Calculated properties

Formula, Symmetry, Case, measured, Functional, Remark, Volume per atom [Å3/atom]
rhombohedral Co₄Ag₃, No. 166, under uniaxial strain of -0.75% in the [112̄0] direction, -, PET-OMat-S (machine-learned potential), -, 14
monoclinic C₂N₄O₄S₃, No. 15, at 3 gigapascals, "C2N4O4S3 (C2/c) at ambient pressure: volume = 15.61 Å³/atom (293 K, diffraction)", HSE06+D3(BJ), -, 13
MgTa2O6, Cmmm, -, MgTa2O6 (P42/mnm): volume = 11.38 Å³/atom (diffraction), PET-OMat-S (machine-learned potential), -, 12
rhombohedral CB₄Cl₆O, No. 160, at 1 gigapascals, "CB4Cl6O (R3m) at ambient pressure: volume = 22.69 Å³/atom (292 K, diffraction)", r2SCAN+D3(BJ), -, 20
cubic MgLa₃O, No. 221, under uniaxial strain of +1% in the [001] direction, -, PBEsol, -, 26
triclinic C₁₀H₆Te₂, No. 2, -, "volume = 13.11 Å³/atom (298 K, diffraction)", r2SCAN+D3(BJ), -, 13
trigonal Hf₃SnSe₇Te, No. 156, -, -, rev-vdW-DF2, -, 26
rhombohedral LiFeC₂O₆, No. 148, -, -, PET-OMat-S (machine-learned potential), not the ground state, 10
tetragonal Mg₂SnSiN₄, No. 82, "biaxial ε_∥ = -4.5%, (001) plane", -, r2SCAN, -, 12
triclinic C₁₀H₆N₂O₄, No. 2, at 4.5 gigapascals, C10H6N2O4 (P-1) at ambient pressure: volume = 10.78 Å³/atom (diffraction), LDA, doubtful: the cell isn't fully relaxed, 8
monoclinic NbPd₂CoSi₄, No. 6, -, -, PBEsol, -, 14
hexagonal NaYbSe₂, No. 194, -, "NaYbSe2 (R-3m): volume = 24.67 Å³/atom (298 K, diffraction)", PET-OMat-S (machine-learned potential), -, 26
cubic VCo, No. 221, -, -, MEAM (force field), -, 11
Hf5WZn2, I4/mmm, -, -, LDA, doubtful: it relaxed to a cell whose proportions differ from the given one's by over 8%, 18
trigonal CdBe₇S₅Se₃, No. 156, -, -, PBEsol, -, 16
Hg5ZnS4Te2, P3m1, -, -, r2SCAN, -, 28
tetragonal TaTiWMo₅, No. 107, -, -, optPBE-vdW, -, 16
tetragonal BaAu₃Si, No. 129, -, -, SevenNet-0 (machine-learned potential), -, 24
trigonal Ir₃RhPt₂, No. 156, -, -, LDA, -, 14
tetragonal La₃Mg₄Lu, No. 123, -, -, HSE06, -, 30
KNbO3, Amm2, at 5 GPa, KNbO3 (Amm2) at ambient pressure: volume = 12.94 Å³/atom (diffraction), vdW-DF2, -, 13
MnSn2, I4/mcm, +2.4% biaxial strain in the (110) plane, "unstrained MnSn2 (I4/mcm): volume = 19.94 Å³/atom (157 K, diffraction)", PET-OMat-S (machine-learned potential), -, 20
tetragonal Hf₂Nb₅, No. 139, -, -, SevenNet-0 (machine-learned potential), -, 19
trigonal Ag₂SrO₂, No. 164, -, -, r2SCAN, -, 16
tetragonal Ti₂Nb₂WRu₃, No. 99, -, -, r2SCAN+SOC, -, 15
Sc2OS2, P4/nmm, -, -, LDA, -, 16
tetragonal WOBr₄ (tungsten tetrabromide oxide), No. 79, "biaxial ε_∥ = -2.25%, (001) plane", -, rev-vdW-DF2, -, 25
tetragonal Cd₄SSe₂Te, No. 123, at 4.5 gigapascals, -, r2SCAN, -, 22
hexagonal Ba₂SrI₆, No. 189, under uniaxial strain of +0.8% in the [112̄0] direction, -, vdW-DF-cx, -, 39
tetragonal Ti₃NbNi₂, No. 123, -, -, LDA, -, 14
cubic LaRu₄Sb₁₂, No. 204, -, -, PBEsol, -, 23
rhombohedral BaSrRhGe, No. 160, "biaxial ε_∥ = -3%, (0001) plane", -, SG4, -, 32